We ran r²SCAN on YTa$_{4}$C$_{4}$ (space group I4/m, no. 87) and found that its N(E$_{F}$) with SOC is 0.21 per eV per atom and its binding energy per atom relative to free atoms (SOC included) is 7.86 eV atom⁻¹. When Sc$_{4}$Sn$_{2}$CN (space group P$\bar{3}$m1, no. 164) is calculated with r²SCAN, the average QTAIM charge of Sc is 1.62 e, the average QTAIM charge of Sn is -1.10 e, the average QTAIM charge of C is -2.24 e and the average QTAIM charge of N is -2.04 e. When Y$_{2}$Rh$_{3}$IrGe$_{4}$ (space group P$\bar{4}$m2, no. 115) is calculated with r²SCAN, the ω$_{p}$ is 3.89 eV, the rms electron group velocity at E$_{F}$ is 4.63 ×10⁵ m/s, the ρ$_{0}$ × λ is 18.0 ×10⁻¹⁶ Ω m², the lowest plasma frequency ω$_{p}$ is 3.43 eV, the maximum plasma energy ħω_p is 4.68 eV and the ρ × λ (best axis) is 14.0 ×10⁻¹⁶ Ω m². We ran r²SCAN+rVV10 on Sr$_{6}$Si$_{2}$NF (space group Fm$\bar{3}$m, no. 225) and found that its principal component of the electric field gradient at the strontium site is -5.47 ×10²¹ V/m², its EFG asymmetry parameter η at the Sr site is 0.00, its Sr quadrupolar coupling magnitude is 40.3 MHz, its highest NQR transition frequency for Sr is 6.72 MHz, its principal component of the electric field gradient at the silicon site is 0.00 ×10²¹ V/m² and its principal component of the electric field gradient at the nitrogen site is 0.00 ×10²¹ V/m². When V$_{3}$Zn$_{3}$N (space group Fd$\bar{3}$m, no. 227) is calculated with r²SCAN, the avg. Bader vol. (V) is 10.7 Å³, the avg. Bader vol. (Zn) is 13.7 Å³ and the avg. Bader vol. (N) is 10.2 Å³. We ran r²SCAN on LaFe4Si (space group Cmmm) and found that its second-order elastic constant C$_{11}$ is 198 GPa, its second-order elastic constant C$_{12}$ is 48.2 GPa, its second-order elastic constant C$_{13}$ is 90.3 GPa, its second-order elastic constant C$_{22}$ is 178 GPa, its second-order elastic constant C$_{23}$ is 70.4 GPa and its second-order elastic constant C$_{33}$ is 217 GPa. We ran r²SCAN on Pd5Ag5Au2 (space group C2/m) and found that its second-order elastic constant C$_{44}$ is 59.1 GPa, its second-order elastic constant C$_{55}$ is 64.8 GPa, its second-order elastic constant C$_{66}$ is 64.3 GPa, its second-order elastic constant C$_{15}$ is -1.8 GPa, its second-order elastic constant C$_{25}$ is 0.3 GPa and its second-order elastic constant C$_{35}$ is -1.5 GPa. When Tl$_{4}$Ce$_{3}$InSe$_{8}$ (space group R$\bar{3}$m, no. 166) is calculated with r²SCAN+rVV10, the principal component of the electric field gradient at the indium site is -0.28 ×10²¹ V/m², the EFG asymmetry parameter η at the In site is 0.00, the In quadrupolar coupling magnitude is 5.28 MHz and the highest NQR transition frequency for In is 0.879 MHz. We ran r²SCAN+rVV10 on Tl4Se2S (space group Cmcm) and found that its reflectance at a wavelength of 450 nm is 32 %, its reflectance at a wavelength of 550 nm is 32 %, its reflectance at a wavelength of 633 nm is 33 % and its reflectance at a wavelength of 650 nm is 33 %. When RuAsSe (space group P2$_{1}$/c, no. 14) is calculated with r²SCAN, the As quadrupolar coupling magnitude is 193 MHz, the highest NQR transition frequency for As is 96.8 MHz, the principal component of the electric field gradient at the selenium site is -10.8 ×10²¹ V/m² and the EFG asymmetry parameter η at the Se site is 0.15. We ran r²SCAN on SrMgTiPt$_{2}$ (space group I$\bar{4}$m2, no. 119) and found that its resistivity–mean free path product along the worst axis is 27.3 ×10⁻¹⁶ Ω m². We ran r²SCAN on YbHf$_{2}$H$_{7}$ (space group I4mm, no. 107) and found that its ω$_{p}$ is 2.96 eV, its rms electron group velocity at E$_{F}$ is 6.70 ×10⁵ m/s, its ρ$_{0}$ × λ is 37.8 ×10⁻¹⁶ Ω m², its lowest plasma frequency ω$_{p}$ is 0.39 eV, its maximum plasma energy ħω_p is 3.62 eV and its ρ × λ (best axis) is 25.4 ×10⁻¹⁶ Ω m². We ran r²SCAN on Sc3Pd2Ag (space group P4/mmm) and found that its position of the reflectivity dip is 460 nm and its reflectivity at the dip is 22 %. When LaAu2In (space group P63/mmc) is calculated with r²SCAN, the CIELAB lightness L* is 75, the a* value is 2, the CIELAB yellow-blue coordinate b* is 9 and the C* (CIELAB color) is 10. We ran r²SCAN+U on MgMnO$_{2}$ (space group P2$_{1}$/m, no. 11) and found that its slope of E$_{g}$ versus pressure is 25.4 meV/GPa, its calculated ∂E$_{g}$/∂(ln V) is -4.11 eV, its calculated change in the smallest direct energy gap per unit volumetric strain is -4.14 eV, its slope of ln(magnetic moment) vs. ln(volume) is 0.10 and its bulk modulus −V(∂P/∂V) is 162 GPa. When InSbF$_{6}$ (space group C2/m, no. 12) is calculated with r²SCAN, the density of states effective mass for electrons is 0.84 mₑ, the effective density of states in the conduction band at 300 K is 1.9e+19 per cm³, the energy separation to the next conduction band is 2.18 eV, the hole effective mass is 1.4 mₑ, the hole density-of-states effective mass is 4.5 mₑ and the valence band effective density of states N$_{v}$ at 300 K is 2.4e+20 per cm³. We ran r²SCAN + spin-orbit coupling on NaTl$_{2}$In$_{3}$Br$_{6}$ (space group C2/m, no. 12) and found that its hole-band spin splitting is 0.00 meV, its VB spin-splitting coefficient α is 0.00 eV Å, its spin splitting of the conduction band is 0.00 meV and its linear spin-splitting coefficient of the conduction band is 0.00 eV Å. We ran r²SCAN+rVV10 on Cs$_{2}$Y$_{2}$PuS$_{6}$ (space group C2/m, no. 12) and found that its hole effective mass along [010] is 1.5 mₑ, its m$_{h}$* along a is 1.9 mₑ and its effective mass of holes along c* is 16 mₑ. When SrCaAuBi (space group F$\bar{4}$3m, no. 216) is calculated with r²SCAN+rVV10, the slope of E$_{g}$ versus pressure is -32.2 meV/GPa, the calculated ∂E$_{g}$/∂(ln V) is 1.43 eV, the calculated change in the smallest direct energy gap per unit volumetric strain is -0.56 eV and the bulk modulus −V(∂P/∂V) is 44.4 GPa. We ran r²SCAN on Zn$_{2}$GeAs$_{4}$ (space group Pnma, no. 62) and found that its NN As–As separation is 2.44 angstrom, its minimum Ge–As interatomic distance is 2.44 angstrom and its minimum Zn–As interatomic distance is 2.48 angstrom. When V$_{2}$FePd$_{6}$ (space group Fmmm, no. 69) is calculated with r²SCAN, the density of states at the Fermi energy is 0.55 per eV per atom. When Pd$_{3}$Ag$_{3}$Au$_{2}$ (space group Pmmm, no. 47) is calculated with r²SCAN, the shear modulus is 38.4 GPa, the modulus of elasticity in tension is 106 GPa, the Poisson's ratio ν is 0.38, the crystallographic density D$_{x}$ is 13.2 g/cc, the bulk modulus −V(∂P/∂V) is 143 GPa and the A$_{U}$ is 1.6. When C$_{24}$H$_{12}$Cl$_{4}$O$_{8}$S$_{8}$ (space group C2/m, no. 12) is calculated with r²SCAN+rVV10 shifted to the HSE06 gap, the RI (long-wavelength limit) is 2.36, the high-frequency dielectric constant ε$_{∞}$ is 5.57, the n(589 nm) is 2.39, the long-wavelength Δn is 0.410, the birefringence at 589 nm is 1.898 and the direct absorption edge (α = 1 μm⁻¹) is 0.87 eV. We ran r²SCAN on ZrFe$_{4}$Pd (space group F$\bar{4}$3m, no. 216) and found that its avg. Bader vol. (Zr) is 13.3 Å³, its avg. Bader vol. (Fe) is 12.9 Å³ and its avg. Bader vol. (Pd) is 18.5 Å³. We ran r²SCAN+rVV10 on CsLaTiS$_{4}$ (space group P2$_{1}$/m, no. 11) and found that its effective mass of electrons is 2.90 mₑ. When beta-Ta$_{2}$N is calculated with r²SCAN, the formation energy is -1.03 eV atom⁻¹. Experimentally, it has a formation enthalpy of -270.7 kJ/mol (298.15 K, combustion bomb calorimetry). When ScTaFeRu (space group F$\bar{4}$3m, no. 216) is calculated with r²SCAN, the per-atom electron population of the occupied Ru(4d) states is 7.4 and the barycentre of the filled part of the Ru 4d band referenced to the Fermi energy is -2.96 eV. When Rb$_{2}$PdF$_{6}$ (space group Fm$\bar{3}$m, no. 225) is calculated with r²SCAN, the per-atom electron population of the occupied Rb(4p) states is 6.0, the rubidium 4p band centre (filled states only, valence band top at zero) is -7.33 eV, the per-atom electron population of the occupied Pd(4d) states is 7.6, the palladium 4d band centre (filled states only, valence band top at zero) is -3.14 eV, the per-atom electron population of the occupied F(2p) states is 5.6 and the fluorine 2p band centre (filled states only, valence band top at zero) is -2.29 eV. We ran r²SCAN on ScRh$_{5}$Ga$_{4}$ (space group P4/mmm, no. 123) and found that its ω$_{p}$ is 3.70 eV, its rms electron group velocity at E$_{F}$ is 4.57 ×10⁵ m/s, its ρ$_{0}$ × λ is 19.0 ×10⁻¹⁶ Ω m², its lowest plasma frequency ω$_{p}$ is 3.15 eV, its maximum plasma energy ħω_p is 3.95 eV and its ρ × λ (best axis) is 16.0 ×10⁻¹⁶ Ω m². We ran r²SCAN on Ca$_{2}$AgGa$_{3}$Al$_{4}$ (space group P$\bar{4}$m2, no. 115) and found that its average QTAIM charge of Ca is 1.38 e, its average QTAIM charge of Ag is -1.37 e, its average QTAIM charge of Ga is -1.87 e and its average QTAIM charge of Al is 1.05 e. When Mg$_{3}$ZrPd$_{4}$ (space group P4/mmm, no. 123) is calculated with r²SCAN, the density of states at the Fermi energy is 0.54 per eV per atom. When Cu$_{2}$(SeO$_{3}$)$_{2}$·H$_{2}$O (space group P2$_{1}$/c, no. 14) is calculated with r²SCAN+U, the volume per atom is 11.9 Å³/atom. Experimentally, it has a volume of 11.85 Å³/atom (diffraction).